Computed values

[r2SCAN+rVV10] hexagonal Li2BaMg3 (P6/mmm): formation energy = -0.03 eV per atom
[r²SCAN] trigonal Na2GeTeO6 (P-31c): formation energy = -1.69 eV per atom
[r2SCAN+rVV10] orthorhombic YMoC2 (Pnma): formation energy = -0.39 eV per atom
[HSE06+D3] cubic In4Sb3As (P-43m): formation energy = -0.15 eV per atom
[r2SCAN+rVV10] orthorhombic Gd2AgSi3 (Fddd): formation energy = -0.68 eV per atom
[r²SCAN] tetragonal Hf2TiSi2 (P4/mbm): formation energy = -0.85 eV per atom
[r²SCAN] rhombohedral tricalcium uranate (R-3): formation energy = -3.42 eV per atom; vs observed: Ca3UO6 (phase not stated): formation enthalpy = -3305.4 kJ/mol (298.15 K, solution calorimetry)
[r²SCAN] tetragonal YTi2Ir2 (I4/mmm): formation energy = -0.90 eV per atom
[r2SCAN+rVV10] B2 LaZn: formation energy = -0.32 eV per atom; vs observed: formation enthalpy = -0.311 eV per atom (give or take 0.053, at 298 K, by solution calorimetry in tin)
[r²SCAN] BaAl2Ge2 (Pnma): formation energy = -0.49 eV per atom
[r2SCAN+rVV10] rhombohedral Zn4Se3S (R3m): formation energy = -0.85 eV per atom
[r²SCAN] monoclinic Ca2InTaO6 (P2_1/c): formation energy = -2.98 eV per atom
[r2SCAN+rVV10] MgHg3Se4 (P-43m): formation energy = -0.52 eV per atom
[r²SCAN] hexagonal BaCuSi (P6_3/mmc): formation energy = -0.31 eV per atom
[r²SCAN] cubic Ti6PdGaN2 (Fm-3m): formation energy = -1.11 eV per atom
[HSE06+D3] chalcopyrite copper indium ditelluride, no spin: formation energy = -0.33 eV per atom; vs observed: CuInTe2 (I-42d): formation enthalpy = -107.1 kJ/mol